CoPt₃ (#221) / DFT (r2SCAN) / G: 96 GPa / Young's modulus: 255 GPa
AlB2-type tantalum diboride (#191) / DFT (r2SCAN) / G: 210 GPa / Young's modulus: 516 GPa [measured: shear modulus = 228 GPa (powder), Young's modulus = 478 GPa (ceramic, 298 K, extrapolated to zero porosity)]
Zr2Mo2C3 (C2/m) / DFT (r2SCAN) / G: 116 GPa / Young's modulus: 294 GPa
ThMnB4 (Pbam) / DFT (r2SCAN) / G: 164 GPa / Young's modulus: 375 GPa